Q: What does DFT-PBEsol give for PtSe (Fm-3m) (using the PdSe cell parameters)?
A: The bulk elastic modulus is 160 GPa.

Q: What does DFT-PBE give for O4SiSn (P2) (under biaxial strain of -1.6% in the (100) plane)?
A: The atomic volume is 14.4 Å³ per atom.

Task: estimate the SevenNet-l3i5+D3(BJ) (machine-learned potential) result for Ba7CaO24Sn8 (Pm-3m).
Answer: lowest Γ-point phonon frequency excluding acoustic modes (imaginary reported as negative) -90.83 cm-1

Task: estimate the SevenNet-l3i5 (machine-learned potential) result for S3TeZr2 (R-3m).
Answer: bulk elastic modulus 38 GPa

Task: estimate the MACE-MPA-0 (machine-learned potential) result for HfOs (Pm-3m) (-2% biaxial strain in the (111) plane).
Answer: atomic volume 16.8 Å³ per atom
Experiment gives unstrained HfOs (Pm-3m) a volume of 16.99 Å³/atom (diffraction).

Task: estimate the PET-MAD-S 1.6 (machine-learned potential) result for CsO6Te2 (R-3m) (under biaxial strain of +1% in the (11-20) plane) (remark: doubtful).
Answer: atomic volume 16.1 Å³ per atom
In the lab, unstrained CsO6Te2 (R-3m) shows a volume of 15.55 Å³/atom (298 K, diffraction).

Q: What does DFT-PBE give for Cd2Se3TeZn2 (Pmm2) ([001]–[010] shear strain: +3.6%)?
A: The mean nearest-neighbour (NN) spacing is 2.564 Å, the minimum first-shell coordination distance d_min of Te is 2.656 Å and the longest Te bond length in the first coordination shell is 2.816 Å.

Q: What does WC give for α-ThSi2-type LaSi2?
A: The DOS within ~0.2 eV of EF is 0.475 states/eV per atom.

Q: What does DFT-PBE give for MoS4Se2W2 (Cm) (remark: doubtful: it includes the strain energy of another functional's geometry)?
A: The heat of formation is -0.76 eV per atom.

Q: What does DFT-PBE give for Nb2CN (Fd-3m)?
A: The density is 7.927 g cm⁻³, the mean nearest-neighbour (NN) spacing is 2.207 Å and the lattice parameter a is 8.921 Å.

Q: What does DFT-PBEsol give for As3In4Sb (P-43m) (remark: doubtful)?
A: The polycrystalline shear modulus in the Voigt-Reuss-Hill approximation is 16.51 GPa, the Young's modulus (Voigt–Reuss–Hill average) is 44.75 GPa, the C11 is 67.93 GPa, the C12 is 43.19 GPa, the C44 is 20.04 GPa and the isotropic Poisson ratio (VRH) is 0.355.

Q: What does HSE06@PBE give for Al3Ga2Sb5 (Cm) (under biaxial strain of -4.5% in the (001) plane)?
A: The theoretical band-gap energy is 0.91 eV.